First-principles data

Compound; Symmetry; System; Method; Result; observed
GaIn2As2Sb; P-3m1; -; DFT (PBE); bulk elastic modulus 57 GPa; -
MnCdS2; Cm; -; DFT (PBEsol); effective mass of electrons 0.26 m_e; -
wurtzite CdSe; -; -; vdW-DF-C09; minimum optical phonon frequency ω_min at the Γ point (imaginary modes negative) 23.90 cm^-1; -
FeO; P42/mmc; on the lattice of CuO; optB88-vdW; "density of electronic states g(E) within roughly 0.2 eV on either side of the Fermi level 1.258 states/eV per atom; Fermi-surface average of vF 1.583 10⁵ m/s; electron spin polarization in an energy window around EF -51.95 %; maximum spin magnetic moment on a single atom 2.587 Bohr magnetons"; FeO (Fm-3m): ordered moment = 4.03 μB (for Fe, for the composition Fe₀.₉₉O, at 8 K, by neutron diffraction, on a powder)
VZrN2; R-3m; at 4 gigapascals; r2SCAN meta-GGA; volume 10.2 Å³ per atom; -
AlIn2SbAs2; I-4m2; -3% (001) biaxial strain; DFT (PBE); minimum optical phonon frequency ω_min at the Γ point (imaginary modes negative) 37.16 cm^-1; -
WHfS5; I4mm; -; WC; density of electronic states g(E) within roughly 0.2 eV on either side of the Fermi level 0.479 states/eV per atom; -
InBaKP2; P-4m2; -; PET-OMAD-S (machine-learned potential); volume 37.3 Å³ per atom; -